Within HSE06, ZrMgF6 (space group P4/mmm) (+1.6% biaxial strain parallel to (001)) is found to have an atomic volume of 17.3 Å³/atom. Within SOGGA, Mn6Si3Ge (space group R3m) is found to have a total magnetic moment per atom of 0.59 Bohr magnetons per atom. C2As2F12N2Te4 (space group P21/c) (P = 3 GPa) was studied in HISS (remark: doubtful), where its hole eff. mass (directional harmonic avg.) equals 2.450 mₑ. Within rSCAN, Pt4RhV3 (space group Amm2) is found to have a near-Fermi-level density of states (DOS, window half-width ≈ 0.2 eV) of 0.999 states/eV per atom. Ag2CoY8 (space group C2/m) (+1.5% uniaxial strain parallel to [001]) was studied in PBEsol, where its atomic volume equals 25.6 Å³/atom. Within r2SCAN, Ti3C (space group Pnma) is found to have an atomic volume of 13.3 Å³/atom. Ga3Al5P4As4 (space group Cm) was studied in PBEsol, where its atomic volume equals 22.0 Å³/atom. NbSi2O6 (space group P-31m) (+0.75% uniaxial strain parallel to [0001]) was studied in r2SCAN+rVV10, where its near-Fermi-level density of states (DOS, window half-width ≈ 0.2 eV) equals 0.642 states/eV per atom. 3C-AlN (P = 9 GPa) was studied in HSE06, where its calculated minimum direct band gap equals 5.984 eV. In experiments on AlN (F-43m), the smallest direct gap is 5.93 eV (film, spectroscopic ellipsometry). ZrSn2S4Se2 (space group Cm) (+2.4% uniaxial strain along [010], other dimensions held) was studied in HSE06+D3, where its CBM effective mass equals 0.71 mₑ. Cd3Hg3SSe5 (space group P3m1) was studied in Stillinger-Weber (force field), where its atomic volume equals 27.4 Å³/atom. Al6NiTi (space group C2) was studied in r2SCAN, where its near-Fermi-level density of states (DOS, window half-width ≈ 0.4 eV) equals 0.386 states/eV per atom.